YSc$_{4}$N$_{5}$ (space group Immm) by PET-OMAD-S+D3(BJ) (machine-learned potential) (remark: without LO-TO splitting) => ω$_{max}$(Γ) 661 cm⁻¹
molybdenum diselenide (MoSe$_{2}$), sheet, under an in-plane biaxial strain of +0.5% by CHGNet 0.3.0 (machine-learned potential) (remark: without LO-TO splitting) => ω$_{max}$(Γ) 281 cm⁻¹
Ti3AlSi2 (space group P63/mmc) by PET-MAD-S 1.6 (machine-learned potential) (remark: without LO-TO splitting) => ω$_{max}$(Γ) 454 cm⁻¹
Sb2SSeTe (space group R3m) by PBE+D3(BJ) (remark: without LO-TO splitting) => ω$_{max}$(Γ) 230 cm⁻¹
AgPb (space group Pm$\bar{3}$m) by r2SCAN meta-GGA (remark: without LO-TO splitting) => ω$_{max}$(Γ) 71 cm⁻¹
α-bismuth by PET-OMAD-S (machine-learned potential) (remark: without LO-TO splitting) => ω$_{max}$(Γ) 91 cm⁻¹ [expt.: highest zone-centre phonon = 2.9 THz (A7, A1g mode, pump-probe coherent phonon)]
PtNiSi (space group F$\bar{4}$3m) by DFT (PBE) (remark: without LO-TO splitting) => ω$_{max}$(Γ) 264 cm⁻¹
NbHfO4 (space group Cmmm) by r2SCAN meta-GGA (remark: without LO-TO splitting) => ω$_{max}$(Γ) 774 cm⁻¹
LiBaLaHf3O9 (space group P3m1) by MACE-MPA-0 (machine-learned potential) (remark: without LO-TO splitting) => ω$_{max}$(Γ) 829 cm⁻¹
wurtzite gallium(III) arsenide (space group P6$_{3}$mc) by DFT-LDA (remark: without LO-TO splitting) => ω$_{max}$(Γ) 274 cm⁻¹ [expt.: GaAs (P63mc): highest zone-centre phonon = 267 cm⁻¹ (nanostructure, Raman scattering at room temperature)]
Li$_{2}$CuSb (space group F$\bar{4}$3m), under biaxial strain of +2% in the (001) plane by WC (remark: without LO-TO splitting) => ω$_{max}$(Γ) 370 cm⁻¹
ordered Ga$_{0.5}$Al$_{0.5}$N (space group R3m) by PET-MAD-S 1.6 (machine-learned potential) (remark: without LO-TO splitting) => ω$_{max}$(Γ) 720 cm⁻¹
HgFe2S4 (space group Fd-3m) by MACE-MPA-0 (machine-learned potential) (remark: without LO-TO splitting) => ω$_{max}$(Γ) 368 cm⁻¹
HfSiCSn (space group P3m1) by SevenNet-l3i5 (machine-learned potential) (remark: without LO-TO splitting) => ω$_{max}$(Γ) 927 cm⁻¹
Ag2GaAlO4 (space group P-3m1) by DFT (PBE) (remark: without LO-TO splitting) => ω$_{max}$(Γ) 696 cm⁻¹
1T-NbTe2 (space group P-3m1), +1.12% shear strain between [1-100] and [0001] by optB88-vdW (remark: without LO-TO splitting) => ω$_{max}$(Γ) 245 cm⁻¹ [expt.: unstrained NbTe2 (monoclinic distorted 1T, C2/m): highest zone-centre phonon = 254.1 cm⁻¹ (Raman spectroscopy)]